{"compound": "ordered W0.5Mo0.5Te2", "space_group": "#8", "system": "2D sheet, 1 layer thick", "method": "r2SCAN+rVV10", "energy of cleavage [J m-2]": 0.35}
{"compound": "VMoN2", "space_group": "#164", "method": "PBEsol", "formation energy [eV per atom]": -0.99}
{"compound": "bcc elemental iron", "space_group": "#229", "system": "(111) slab, 12.1 Å thick", "method": "PBEsol", "net spin moment [μ_B/atom]": 2.35}
{"compound": "hexagonal FeTe", "space_group": "P63/mmc", "system": "(10-10) surface, 10.7 Å film", "method": "LDA", "net spin moment [μ_B/atom]": 1.06}
{"compound": "RuIr", "space_group": "P4/mmm", "method": "PBEsol", "DOS within ~0.2 eV of E_F [states/eV per atom]": 0.935, "mean Fermi velocity ⟨v_F⟩ [10⁵ m/s]": 6.663}
{"compound": "WMoGeSi3", "space_group": "#99", "system": "neutral V(Si) defect (next to 1 Ge, 1 Mo, 4 Si and 4 W), 24-atom host supercell, chemical potentials taken from the elemental phases", "method": "PBE", "remark": "doubtful: it includes the strain energy of another functional's geometry", "E_f [eV]": 2.53}
{"compound": "In3AlGa2P2As4", "space_group": "#21", "method": "PBE", "mean atomic volume [Å3/atom]": 25.5}
{"compound": "Al2NP", "space_group": "#156", "system": "(11-20) slab, 5.2 Å thick", "method": "r²SCAN", "γ_surf [J m-2]": 0.80}
{"compound": "Zr2TiN3", "space_group": "#139", "system": "(110) slab, 9.0 Å thick", "method": "PBE", "WF [eV]": 2.29}
{"compound": "BaSr5GaBiO2", "space_group": "#123", "method": "r²SCAN", "DOS within ~0.4 eV of E_F [states/eV per atom]": 0.183}
{"compound": "ordered Ga0.5Al0.5P", "space_group": "#156", "system": "(11-20) slab, 9.6 Å thick", "method": "optB88-vdW", "remark": "doubtful: it includes the strain energy of another functional's geometry", "γ_surf [J m-2]": 0.96}
{"compound": "Nb2CN", "space_group": "#12", "system": "(100) slab, 6.7 Å thick", "method": "PET-OMat-S (machine-learned potential)", "γ_surf [J m-2]": 1.10}
{"compound": "diamond-cubic germanium", "space_group": "#227", "lab value": "volume = 22.64 Å³/atom (298 K, diffraction)", "method": "LAK", "mean atomic volume [Å3/atom]": 24.3}
{"compound": "wurtzite boron monophosphide", "lab value": "BP (F-43m): volume = 11.68 Å³/atom (diffraction)", "method": "GFN1-xTB (tight binding)", "mean atomic volume [Å3/atom]": 12.0}
{"compound": "Y2CuGa8", "space_group": "#65", "method": "r²SCAN", "unit-cell edge length a [Å]": 6.069, "b-axis lattice constant [Å]": 6.083, "c lattice constant [Å]": 10.90}
{"compound": "ordered Sn0.5Si0.5O2", "space_group": "#20", "method": "PBE", "remark": "doubtful: it includes the strain energy of another functional's geometry", "formation energy [eV per atom]": -2.05}